{"compound": "Cd3SSeTe (010) surface", "space_group": "Imm2, no. 44", "system": "film thickness 4.4 Å", "method": "PW91", "VBM depth below vacuum [eV]": 5.47}
{"compound": "BiSeI (010) surface", "space_group": "Pnma, no. 62", "system": "film thickness 4.2 Å", "method": "r²SCAN", "VBM depth below vacuum [eV]": 6.34, "experimental value": "BiSeI (Pnma): ionisation energy 6.3 eV (approximate; BiOI contamination observed on sample surface)"}
{"compound": "beta-Ga2O3", "space_group": "C2/m", "system": "(100) surface, 11.9 Å film", "method": "HSE06@PBE", "VBM depth below vacuum [eV]": 8.37}
{"compound": "Ge3C (11-20) surface", "space_group": "R3m, no. 160", "system": "film thickness 3.7 Å", "method": "PBEsol", "VBM depth below vacuum [eV]": 4.63}
{"compound": "H2Cd2O2BrCl", "space_group": "P3m1", "system": "(11-20) surface, 5.5 Å film", "method": "r²SCAN", "VBM depth below vacuum [eV]": 7.18}
{"compound": "In2CTe (11-20) surface", "space_group": "R3m, no. 160", "system": "film thickness 6.0 Å", "method": "PBE+D4", "VBM depth below vacuum [eV]": 4.64}
{"compound": "SnO2", "space_group": "Pbca", "system": "(010) surface, 9.7 Å film", "method": "PBE+D3", "VBM depth below vacuum [eV]": 8.24, "experimental value": "SnO2 (rutile, P42/mnm): ionisation energy 8.5 eV"}
{"compound": "Tl2CdGeTe4 (100) surface", "space_group": "I-42m, no. 121", "system": "film thickness 8.3 Å", "method": "r²SCAN", "VBM depth below vacuum [eV]": 5.58}